Simulation summary

DD-r²SCANH with spin-orbit coupling run on rhombohedral Ba1 Hg1 O2 (space group R-3m, rhombohedral) finished: calculated electronic band gap = 5.17 eV
r²SCAN run on rhombohedral TlOF (thallium(III) oxide fluoride) (space group R-3m, rhombohedral) finished: E_form = -1.34 eV per atom
r²SCAN+D4 run on orthorhombic F2 I2 Ti1 (space group Immm, orthorhombic), spin polarization neglected finished: cell volume per atom = 27.4 Å³/atom
r²SCAN+rVV10 run on MgCoGe (space group P4/nmm) finished: D_calc = 5.74 g/cm^3, energy above the convex hull of competing phases = 2 meV/atom, cohesive energy = 3.84 eV per atom, Fermi-level density of states = 0.42 per eV per atom
r²SCAN+rVV10 run on monoclinic Cl13 Cs3 Lu2 Zn2 (space group C2, monoclinic) finished: cell volume per atom = 28.5 Å³/atom
r²SCAN+rVV10 run on rhombohedral Cl2 Hf2 S1 (space group R-3m, rhombohedral) finished: E_form = -1.69 eV per atom
r²SCAN run on tetragonal Ag1 H1 Tm1 (space group P4/mmm, tetragonal) finished: E_form = -0.28 eV per atom
GGA-PBE run on trigonal TiOF2 (titanyl fluoride) (space group P3121, trigonal) finished: cell volume per atom = 14.3 Å³/atom
r²SCAN run on Na4VO4 (space group P-1) finished: cell volume per atom = 13.6 Å³/atom
HSE run on rhombohedral I3 Rb1 Sb2 Sr4 (space group R-3m, rhombohedral) finished: calculated smallest direct gap = 1.95 eV
r²SCAN run on tetragonal O8 Pb2 Th3 (space group P4/mmm, tetragonal) finished: D_calc = 8.38 g/cm^3, cohesive energy = 6.81 eV per atom
r²SCAN+rVV10 run on tetragonal Br2 Cs1 Li1 (space group P4/nmm, tetragonal) finished: D_calc = 3.85 g/cm^3, energy above the convex hull of competing phases = 1 meV/atom, cohesive energy = 3.24 eV per atom
r²SCAN+U run on orthorhombic Cr3 Li1 O8 (space group Pnnm, orthorhombic) finished: maximum local magnetic moment = 2.36 Bohr magnetons, magnetisation μ0M = 0.00 T, lowest energy among non-FM spin configurations, referenced to FM = -11.6 meV per magnetic atom
r²SCAN run on Ni4GeAs3 (space group P63/mmc) finished: E_form = -0.28 eV per atom
r²SCAN run on rhombohedral Gd4 Pd1 Sb4 (space group R3m, rhombohedral) (remark: the magnetic order is undecided) finished: net spin moment = 0.00 μB per atom
r²SCAN+U run on orthorhombic BiCoO3 (bismuth cobaltate) (space group Pnma, orthorhombic) finished: net spin moment = 0.00 μB per atom
HSE run on monoclinic NaAl(SO4)2 (anhydrous sodium alum) (space group C2/m, monoclinic) finished: cell volume per atom = 12.0 Å³/atom
r²SCAN+rVV10 run on hexagonal Eu1 P2 Pb2 (space group P63/mmc, hexagonal) finished: maximum local magnetic moment = 6.76 Bohr magnetons, magnetisation μ0M = 0.00 T, Fermi-level spin polarization magnitude = 0.0 %, lowest energy among non-FM spin configurations, referenced to FM = 0.0 meV per magnetic atom
r²SCAN+U run on tetragonal NaNiO2 (sodium nickel dioxide) (space group I-42d, tetragonal) finished: largest altermagnetic band splitting = 0.30 eV, energy of the lowest non-altermagnetic order relative to the lowest altermagnetic order = 72.4 meV per magnetic atom
r²SCAN run on tetragonal H7 Th1 Zr2 (space group I41md, tetragonal) finished: cell volume per atom = 9.6 Å³/atom
r²SCAN+D4 run on monoclinic C2 N2 O2 S2 (space group C2/c, monoclinic), anion: N finished: ΔE_rxn for hydrolytic decomposition yielding NH3 = -0.64 eV per H₂O
GGA-PBE run on rhombohedral Rh3 Si1 Y2 (space group R-3m, rhombohedral), compare: mixture finished: electronic band gap at the PBE level = 0.00 eV
r²SCAN+U run on rhombohedral Cd1 Co3 Ni1 O8 (space group R-3m, rhombohedral) finished: calculated smallest direct gap = 0.54 eV
r²SCAN+rVV10 run on monoclinic Fe1 S3 Sb1 (space group Pm, monoclinic) finished: D_calc = 4.20 g/cm^3, energy above the convex hull of competing phases = 160 meV/atom, cohesive energy = 3.68 eV per atom
r²SCANh run on triclinic Be2 Mg1 Se5 Zn2 (space group P1, triclinic) finished: calculated smallest direct gap = 3.68 eV, D_calc = 4.51 g/cm^3, energy above the convex hull of competing phases = 29 meV/atom
GGA-PBE run on B2 rubidium fluoride finished: D_calc = 4.20 g/cm^3, energy above the convex hull of competing phases = 99 meV/atom, cohesive energy = 3.52 eV per atom [experiment: RbF (Fm-3m): cohesive energy 169.8 kcal/mol; RbF (NaCl structure, Fm-3m): density 3.844 g/cm³ (298 K, X-ray density, X-ray diffraction)]
GGA-PBE run on tetragonal Cs1 Cu1 S4 W1 (space group I-4, tetragonal) finished: calculated smallest direct gap = 2.06 eV
r²SCAN run on K2BeO2 (space group P21/c) finished: D_calc = 2.49 g/cm^3, cohesive energy = 4.24 eV per atom
r²SCAN run on orthorhombic K1 Sb4 Tl1 Zn4 (space group I222, orthorhombic) finished: E_form = -0.10 eV per atom
r²SCAN run on tetragonal Al1 Na1 S4 Zn2 (space group I-42m, tetragonal) finished: E_form = -1.15 eV per atom
r²SCANh run on 3R-AgScO2 finished: calculated electronic band gap = 3.32 eV [experiment: optical gap 3.8 eV (powder, diffuse reflectance)]
r²SCAN+rVV10 run on GdGaCl (space group P-3m1) finished: maximum local magnetic moment = 7.06 Bohr magnetons, magnetisation μ0M = 0.00 T, Fermi-level spin polarization magnitude = 0.0 %, lowest energy among non-FM spin configurations, referenced to FM = -16 meV per magnetic atom